Calculated properties

According to PBEsol, gallium replacing germanium (GaGe) in rhombohedral CsGeBr3 (1/7 substitution) has a substitution energy E_sub of 0.0 eV.
At the TPSS level, trigonal Cs4Au6S5 (P31m) shows a calculated widest band gap in the vicinity of the Fermi level of 2.428 eV and a calculated occupied-unoccupied gap of 2.428 eV.
At the BLYP level, the (001) surface of Ir2Co3 (Immm) (6.5 Å film) shows a work function of 4.0 eV.
According to PBEsol, GaB3SbP3 (R3m) has a bulk modulus of 120 GPa.
At the LDA level, a tetragonal YZnAsO(100) slab (P4/nmm) (7.9 Å thick) shows a calculated minimum direct energy gap of 1.162 eV. Measurements on bulk YZnAsO (P4/nmm) find a band gap of 1.9 eV (optical).
According to LDA, a neutral antimony vacancy defect (VSb) in trigonal InSb (P3m1) (supercell size: 36 atoms, chemical potential limit: Sb-rich) (remark: doubtful: it includes the strain energy of another functional's geometry) has a defect formation energy of 2.6 eV.
According to LDA, a rock-salt RbBr(001) slab (Fm-3m) (10.2 Å thick) has a surface energy σ of 0.2 J/m².
At the vdW-DF-cx level, the (111) surface of SrBi3 (Pm-3m) (11.5 Å film) shows a work function of 3.6 eV.
According to PBEsol, Cl substituting for Br in a sheet of MoAsBr (1 in 12) has a lattice parameter a of 3.234 angstrom, a height difference Δz between the highest and lowest atoms of 3.575 angstrom, an average distance from the dopant site to its 3 nearest neighbors of 2.413 angstrom and an areal strain based on area per atom of -0.499 %.
At the PBE level, orthorhombic LiYAlSi2 (Imm2) shows a lattice parameter a of 4.029 angstrom, a lattice constant b of 5.555 angstrom, a cell length c of 8.560 angstrom, a density of 3.103 g/cm³, an avg. NN distance r_NN of 2.648 angstrom and a minimum interatomic distance of 2.392 angstrom.
According to PBEsol, a rhombohedral BiAlO3(11-20) slab (R3c) (10.7 Å thick) has an avg. NN distance r_NN of 1.940 angstrom, a vertical distance between the film's topmost and bottommost nuclei of 10.14 angstrom and a minimum interatomic distance of 1.797 angstrom.
At the PBEsol level, a trigonal Ag2In3(10-10) slab (P-3m1) (12.2 Å thick) shows a work function of 4.2 eV.